DFT results

LaSbO4 (Pbcn) | PBEsol | average volume per atom 15.0 Å^3/atom
Ti3Te2SSe3, sheet | PBE | D(E) averaged from about 0.4 eV below to about 0.4 eV above EF 0.405 states/eV per atom
HfTi2N3 (I4/mmm) | PBE | elastic stiffness coefficient c33 512.8 GPa | elastic stiffness coefficient c44 138.9 GPa | νH 0.235 | longitudinal sound speed in the polycrystalline material 7.627 km s⁻¹ | shear sound speed (polycrystalline) 4.489 km s⁻¹ | Debye temperature (elastic) 677.5 K
Li3PS2Se2 (C2) | PBEsol | unit cell dimension a 11.49 Å | b lattice parameter 5.727 Å | unit-cell parameter c 5.747 Å
ordered Mg0.5Cd0.5Se(11-20) slab (P3m1), 4.3 Å film | HSE06@PBE | VBM depth below vacuum 6.80 eV
Fe3CoNi8 (Cmmm) | PBE | D(E) averaged from about 0.4 eV below to about 0.4 eV above EF 0.807 states/eV per atom | spin polarization ratio near the Fermi energy -56.16 % | largest local spin magnetic moment μ_spin 2.875 Bohr magnetons
Cs3VCr2F12 (Amm2) | HSE03 | magnetic moment 0.44 Bohr magnetons per atom
AlBNSb (R3m) | PBEsol | D(E) averaged from about 0.4 eV below to about 0.4 eV above EF 0.154 states/eV per atom
ordered In0.75Ga0.25Se (Pm), two-dimensional (2D) nanosheet, 2 layers | PBE+D3(BJ) | mean nearest-neighbor separation 2.587 Å | thickness t measured between outermost atomic centres 13.60 Å | average spacing between neighboring layers 8.241 Å
HgZnSeSO8 (Pm) | PW91 | electron band mass 0.38 m₀
PdPtSi (P-62m) | LAK (remark: doubtful) | D(E) averaged from about 0.4 eV below to about 0.4 eV above EF 0.176 states/eV per atom
GaP (I-4m2), under +2.4% of biaxial strain in the (001) plane | mBJ | computed maximum gap around the Fermi energy 1.988 eV | computed HOMO-LUMO gap 1.988 eV [measured: unstrained GaP (sphalerite): band gap = 2.3 eV]
In2Ga2SSe3 (P3m1), As substituting for S, 1 in 4 | PBE+D3(BJ) | unit cell dimension a 3.879 Å | unit-cell parameter c 15.88 Å | average distance from the impurity site to the 3 nearest atoms 2.466 Å | change in cell volume per atom -0.448 %
InGa2AlS6 (Cm), two-dimensional (2D) nanosheet, 1 layer | HSE06@PBE | computed minimum direct band gap 2.034 eV
Si2CGe (R3m), (11-20) surface, 10.1 Å film | r2SCAN (remark: doubtful: it includes the strain energy of another functional's geometry) | surface energy 0.52 J/m²
ordered AlAs0.5Sb0.5 (P1), neutral aluminum vacancy (site 5 of 6), 24-atom cell | PBE | computed HOMO-LUMO gap 0.000 eV
Pt4GeSi3 (Pmn21), neutral Ge vacancy, 32-atom cell | PBEsol | average outward displacement of the defect's nearest neighbors -0.065 Å | maximum host-atom displacement 0.174 Å
Ag2Ta2S3Te3 (Amm2), zinc incorporated on the silver sublattice, 1 in 6 | PBE | energy of substitution 0.04 eV
Sn2S2SeTe (P3m1), neutral selenium vacancy, 24-atom cell | RPBE+D3 | D(E) averaged from about 0.4 eV below to about 0.4 eV above EF 0.261 states/eV per atom
YRh2Ge2(100) slab (I4/mmm), 6.1 Å film | PBEsol | E_vac − EF 4.26 eV
β-TaNO(010) slab, 5.1 Å film | PBE | mean nearest-neighbor separation 1.933 Å | geometric slab thickness excluding atomic radii 3.966 Å | min. internuclear distance 1.885 Å
HfZr2TiSi4 (Pm), manganese incorporated on the zirconium sublattice (site 1 of 2), 1 in 8 | PBE | energy of substitution 2.26 eV
half-Heusler YPtSb, neutral platinum vacancy, 48-atom cell | r2SCAN | computed maximum gap around the Fermi energy 0.375 eV | computed HOMO-LUMO gap 0.375 eV [measured: undoped YPtSb (F-43m): band gap = 0.16 eV (high-temperature resistivity)]
SrH4O3 (Pmc21), two-dimensional (2D) nanosheet, 2 layers | PBE+D3(BJ) | conduction band minimum below the vacuum level 2.18 eV